Calculated properties

Calculations on Ti5W4Ir [P4/mmm, tetragonal] with GGA-PBEsol yield a mass density of 12.68 g/cm3, a mean nearest-neighbor separation of 2.702 Å, a lattice constant a of 3.111 Å, a c-axis lattice parameter of 15.79 Å and an average distance from the W site to its 8 nearest neighbors of 2.711 Å.

Calculations on cubic zirconia with HSE yield a mass density of 6.271 g/cm3, a mean nearest-neighbor separation of 2.196 Å, a lattice constant a of 5.072 Å and a shortest Zr nearest-neighbor distance of 2.196 Å. As measured, ZrO2 (Fm-3m) has a density of 5.89 g/cm³ (cubic, single crystal, synthetic gem cubic zirconia) and a = 5.12 Å (cubic fluorite).

Calculations on Sc2Zn5Cd [Amm2, orthorhombic] with r²SCAN yield a mass density of 6.428 g/cm3, a mean nearest-neighbor separation of 2.733 Å, a lattice constant a of 4.374 Å, a b lattice parameter of 6.380 Å, a c-axis lattice parameter of 9.797 Å and an average distance from the Cd site to its 12 nearest neighbors of 2.905 Å.

Calculations on Ca2N2Cl [C2/c] with r²SCAN yield a mass density of 2.804 g/cm3, a mean nearest-neighbor separation of 1.997 Å, a lattice constant a of 13.93 Å, a b lattice parameter of 3.905 Å, a c-axis lattice parameter of 6.430 Å and a conventional unit cell angle β of 103.4 deg.

With r²SCAN, we obtain for Li3BiS4 [I4/mmm, tetragonal] a mass density of 3.989 g/cm3, a mean nearest-neighbor separation of 2.605 Å, a lattice constant a of 5.337 Å, a c-axis lattice parameter of 10.46 Å and an average distance from the S site to its 6 nearest neighbors of 2.651 Å.

Calculations on In4GeTe3 [I4/mmm] with r²SCAN yield a mass density of 6.691 g/cm3, a mean nearest-neighbor separation of 2.965 Å, a lattice constant a of 6.103 Å, a c-axis lattice parameter of 12.19 Å and an average distance from the Te site to its 6 nearest neighbors of 3.078 Å.

Calculations on barium titanium sulfide (BaTiS3) [P4mm, tetragonal] with GGA-PBEsol yield a mass density of 4.326 g/cm3, a mean nearest-neighbor separation of 2.533 Å, a lattice constant a of 4.751 Å, a c-axis lattice parameter of 4.785 Å and a mean first-shell distance at the S site of 2.361 Å.

With r²SCAN, we obtain for Tl2PdSe2 [Immm, orthorhombic] a mass density of 8.373 g/cm3, a mean nearest-neighbor separation of 2.816 Å, a lattice constant a of 3.721 Å, a b lattice parameter of 7.575 Å, a c-axis lattice parameter of 9.473 Å and an average distance from the Tl site to its 17 nearest neighbors of 3.764 Å.

Calculations on Zn2Cd2S2SeTe [Amm2, orthorhombic] with r²SCAN yield a mass density of 5.122 g/cm3, a mean nearest-neighbor separation of 2.466 Å, a lattice constant a of 4.179 Å, a b lattice parameter of 8.197 Å, a c-axis lattice parameter of 11.86 Å and an average distance from the Zn site to its 4 nearest neighbors of 2.467 Å.

With GGA-PBEsol, we obtain for Ba2Zn7Al [P-4m2, tetragonal] a mass density of 5.948 g/cm3, a mean nearest-neighbor separation of 2.758 Å and an average distance from the Ba site to its 16 nearest neighbors of 3.451 Å.

Calculations on Ag2In2GaSn3 [C222] with r²SCAN yield a mass density of 7.758 g/cm3.

Calculations on KLiZnS2 [I-4m2, tetragonal] with GGA-PBEsol yield a mass density of 2.919 g/cm3, a mean nearest-neighbor separation of 2.573 Å, a lattice constant a of 3.908 Å, a c-axis lattice parameter of 13.08 Å and an average distance from the K site to its 20 nearest neighbors of 3.651 Å.

With r²SCAN, we obtain for PbCd4Se5 [R3m, rhombohedral] a mass density of 5.673 g/cm3, a mean nearest-neighbor separation of 2.684 Å, a lattice constant a of 4.363 Å, a c-axis lattice parameter of 56.03 Å and a mean first-shell distance at the Se site of 2.701 Å.

With r²SCAN, we obtain for CuAl3As2S2 [P-4m2, tetragonal] a mass density of 3.627 g/cm3, a mean nearest-neighbor separation of 2.357 Å, a lattice constant a of 3.888 Å, a c-axis lattice parameter of 10.86 Å and an average distance from the S site to its 4 nearest neighbors of 2.320 Å.

With r²SCAN, we obtain for pyrite-type lead dioxide (ε_[001] = +3%, uniaxial) a mass density of 10.12 g/cm3, a mean nearest-neighbor separation of 2.181 Å, a min. O–1NN distance of 2.181 Å, a d_max from O to its first coordination shell of 2.232 Å and a mean transverse normal strain of -0.996 %. Measurements on unstrained PbO2 (β, P42/mnm) find a density of 9.375 g/cm³ (single crystal).

Calculations on Ge4S5Te3 [P3m1, trigonal] with r2SCAN+D3(BJ) yield a mass density of 5.143 g/cm3, a mean nearest-neighbor separation of 2.561 Å, a lattice constant a of 3.498 Å, a c-axis lattice parameter of 25.41 Å and an average distance from the Ge site to its 6 nearest neighbors of 2.585 Å.

Calculations on CGeSi3 [Imm2] with r²SCAN yield a mass density of 3.524 g/cm3, a mean nearest-neighbor separation of 2.060 Å, a lattice constant a of 3.530 Å, a b lattice parameter of 17.75 Å, a c-axis lattice parameter of 5.079 Å and an average distance from the C site to its 4 nearest neighbors of 1.977 Å.

Calculations on NaAg6Sn2 [P4/mmm, tetragonal] with GGA-PBEsol yield a mass density of 8.178 g/cm3, a mean nearest-neighbor separation of 2.867 Å, a lattice constant a of 4.115 Å, a c-axis lattice parameter of 10.88 Å and an average distance from the Na site to its 16 nearest neighbors of 3.650 Å.

Calculations on ScRh2CuB [P4/mmm] with GGA-PBEsol yield a mass density of 8.159 g/cm3, a mean nearest-neighbor separation of 2.178 Å, a lattice constant a of 4.089 Å, a c-axis lattice parameter of 3.957 Å and an average distance from the Cu site to its 2 nearest neighbors of 1.978 Å.

With r2SCAN+rVV10, we obtain for Ge2In2S5 [P-3m1, trigonal] a mass density of 4.666 g/cm3, a mean nearest-neighbor separation of 2.605 Å, a lattice constant a of 3.813 Å, a c-axis lattice parameter of 15.13 Å and an average distance from the In site to its 3 nearest neighbors of 2.513 Å.

With r²SCAN, we obtain for antiperovskite Sc3InN [Pm-3m] (+1.5% uniaxial strain along [001]) a mass density of 4.880 g/cm3, a mean nearest-neighbor separation of 2.418 Å, a min. Sc–1NN distance of 2.225 Å, a d_max from Sc to its first coordination shell of 2.265 Å and a mean transverse normal strain of -0.286 %.

With r²SCAN, we obtain for VPdPt [Pmmn, orthorhombic] a mass density of 13.68 g/cm3 and a mean nearest-neighbor separation of 2.672 Å.

With r²SCAN, we obtain for Ge2W [I4/mmm, tetragonal] a mass density of 12.10 g/cm3, a mean nearest-neighbor separation of 2.670 Å, a lattice constant a of 3.323 Å, a c-axis lattice parameter of 8.180 Å and an average distance from the Ge site to its 14 nearest neighbors of 2.894 Å. In the lab, it shows a density of 12.1 g/cm³ (MoSi2 type, X-ray density, Ge-rich limit of homogeneity range, X-ray powder diffraction) and a = 3.32, c = 8.192 Å (β, MoSi2 type, synthesised at high pressure).

With r²SCAN, we obtain for B2 MgY a mass density of 3.386 g/cm3, a mean nearest-neighbor separation of 3.304 Å, a lattice constant a of 3.815 Å and an average distance from the Y site to its 8 nearest neighbors of 3.304 Å. Measurements on it find a = 3.796 Å (experiment quoted from Pearson's Handbook).

Calculations on FeWSe4 [P2/c, monoclinic] with GGA-PBEsol yield a mass density of 8.563 g/cm3, a mean nearest-neighbor separation of 2.346 Å, a lattice constant a of 5.267 Å, a b lattice parameter of 6.866 Å, a c-axis lattice parameter of 5.959 Å and a conventional unit cell angle β of 91.02 deg.

With GGA-PBEsol, we obtain for Tl2GeI4 [I4/mmm, tetragonal] a mass density of 5.949 g/cm3, a mean nearest-neighbor separation of 2.995 Å, a lattice constant a of 5.696 Å, a c-axis lattice parameter of 17.02 Å and an average distance from the Tl site to its 9 nearest neighbors of 3.803 Å.

Calculations on Y4RhTe3 [Cmmm, orthorhombic] with r²SCAN yield a mass density of 6.117 g/cm3, a mean nearest-neighbor separation of 2.929 Å, a lattice constant a of 8.853 Å, a b lattice parameter of 12.28 Å, a c-axis lattice parameter of 4.203 Å and an average distance from the Rh site to its 6 nearest neighbors of 2.805 Å.

Calculations on BiN2F5 [Immm] with HSE06+D3 yield a mass density of 3.747 g/cm3, a mean nearest-neighbor separation of 1.765 Å, a lattice constant a of 4.272 Å and an average distance from the Bi site to its 6 nearest neighbors of 2.016 Å.

Calculations on LuScNb2Si2 [P21/m] with r²SCAN yield a mass density of 6.701 g/cm3 and a mean nearest-neighbor separation of 2.750 Å.

With r²SCAN, we obtain for CrTa4ZrB6 [P2/m, monoclinic] a mass density of 10.84 g/cm3, a mean nearest-neighbor separation of 2.249 Å, a lattice constant a of 5.570 Å, a b lattice parameter of 3.236 Å, a c-axis lattice parameter of 7.924 Å and a conventional unit cell angle β of 90.16 deg.

Calculations on AgAuGeO2 [C2/c, monoclinic] with r²SCAN yield a mass density of 8.507 g/cm3, a mean nearest-neighbor separation of 1.997 Å, a lattice constant a of 7.887 Å, a b lattice parameter of 9.098 Å, a c-axis lattice parameter of 5.657 Å and a conventional unit cell angle β of 128.0 deg.

Calculations on ZrPb2 [Fddd, orthorhombic] with r²SCAN yield a mass density of 10.19 g/cm3, a mean nearest-neighbor separation of 3.073 Å, a lattice constant a of 6.056 Å, a b lattice parameter of 10.62 Å, a c-axis lattice parameter of 20.50 Å and an average distance from the Zr site to its 10 nearest neighbors of 3.099 Å.